Computed values

Crystal, Space group, System, Method, Remark, Result, experimental value
tetragonal B1 C2 Lu2, "I4/mmm, tetragonal", -, DFT (r2SCAN), -, density 9.55 g/cm³; energy above competing phases 6 meV/atom; states at Fermi level 0.36 per eV per atom, -
In4Sb3P, Pmm2, -, hybrid DFT (HSE06), without spin-orbit coupling, theoretical band gap 0.23 eV, -
cubic Zr-Cu-Zn compound ZrCu2Zn, "Fm-3m, cubic", -, r²SCAN with the coupling to phonons, -, "Sommerfeld coefficient γ in r2SCAN, with any correction for spin-orbit coupling 3.94 mJ/(mol K²)", -
cubic C2 O6 Ti1, "Pa-3, cubic", (110) facet, DFT (r2SCAN), -, surface energy 0.77 J/m², -
orthorhombic Sr-Mg-Ga compound SrMg4Ga2, "Cmmm, orthorhombic", (151) facet, DFT (r2SCAN), -, surface energy 0.81 J/m², -
monoclinic S5 Sc6 Si1, "C2/m, monoclinic", (131) facet, DFT (r2SCAN), -, surface energy 0.69 J/m², -
rhombohedral In1 Mg2 O6 Sb1, "R3, rhombohedral", (2-1-16) facet, DFT (r2SCAN), may be polar, surface energy 1.68 J/m², -
orthorhombic strontium calcium cadmium oxide SrCaCd2O4, "Cmmm, orthorhombic", -, hybrid DFT (HSE06), -, theoretical least direct gap 1.54 eV; theoretical band gap with spin-orbit coupling 1.53 eV, -
orthorhombic Ge1 Hf1 Te3, "Pnma, orthorhombic", (100) facet, r²SCAN+rVV10, -, surface energy 0.25 J/m², -
chalcopyrite BeSnAs2, -, temperature: 300, DFT-PBEsol, -, lattice thermal conductivity in its best direction at 300 K by the Boltzmann equation in PBEsol 24.22 W/(m K); mean lattice thermal conductivity with one isotope of each element at 300 K by the Boltzmann equation in PBEsol 24.22 W/(m K); share of the heat-carrying phonons' scattering that is by four-phonon collisions at 300 K by the Boltzmann equation in PBEsol 8.5 %; free path beyond which half of the heat is carried at 300 K by the Boltzmann equation in PBEsol 297.3 nm; lattice thermal conductivity along a at 300 K by the Boltzmann equation in PBEsol 24.22 W/(m K); lattice thermal conductivity along b at 300 K by the Boltzmann equation in PBEsol 24.22 W/(m K), -
RhCu2Al7, P4/mnc, (103) surface, DFT (r2SCAN), -, work function 4.24 eV, -
tetragonal Co-Pt compound Co24Pt5, "I4/m, tetragonal", "gap: HSE06, wavelength: 193, period: 100, width: 30, height: 150", "Meep, on r²SCAN", -, wire-grid extinction ratio at 193 nm 14.1 dB; wire-grid transmittance at 193 nm 26 %, -
cubic nickel zinc germanide Ni2Zn3Ge, "Fd-3m, cubic", -, "r²SCAN, from the Fermi surface", -, mean plasma frequency 4.77 eV, -
MnFe5Al6, C2/m, -, DFT (r2SCAN), -, shear modulus 83 GPa; Young's modulus 200 GPa, -
rhombohedral bismuth indium selenide BiInSe3, "R3m, rhombohedral", (11-20) facet, r²SCAN+rVV10, -, surface energy 0.57 J/m², -
orthorhombic O7 Sb1 Y3, "Cmcm, orthorhombic", -, DFT (r2SCAN), -, lattice thermal conductivity in its best direction at 300 K by the Boltzmann equation in r2SCAN 3.10 W/(m K), -
γ-P3N5, "Imm2, orthorhombic", -, DFT (r2SCAN), -, volume 9.4 Å³ per atom, volume = 9.25 Å³/atom (diffraction)
AuBe5-type ZrCu5, -, -, DFT-PBEsol, -, volume 13.0 Å³ per atom, -
Na3HgBi, P21/m, (100) surface, r²SCAN+rVV10, -, surface energy 0.40 J/m², -
monoclinic Pd-Au-Al compound Pd8Au2Al, "C2/m, monoclinic", -, DFT (r2SCAN), -, plasma energy in r2SCAN 4.23 eV; resistivity at 300 K of a square wire 8 nm wide in r2SCAN 28.1 μΩ cm; phonon-limited resistivity at 77 K by Ziman's formula in r2SCAN 2.47 μΩ cm; Drude lifetime of the electrons at 300 K in r2SCAN 19.9 fs; rise of the phonon-limited resistivity with temperature at 300 K 0.353 % per K; ratio of the highest to the lowest resistivity by direction in r2SCAN 1.76, -
Hf2ZrGeO8, I-42m, -, DFT (r2SCAN), -, shear modulus 45 GPa; Young's modulus 126 GPa, -
tetragonal Cu2 Ge1 Mg1 Te4, "I-42m, tetragonal", -, DFT (r2SCAN), -, rise of the highest Raman-active line for 1% of linear compression 11.4 cm⁻¹, -
monoclinic Ag2 Hg1 S3 Si1 Te1, "Cm, monoclinic", -, hybrid DFT (HSE06), -, theoretical band gap 1.07 eV, -
tetragonal In3 Li1 Sb2 Te2, "P-4m2, tetragonal", -, hybrid DFT (HSE06), -, theoretical least direct gap 0.92 eV, -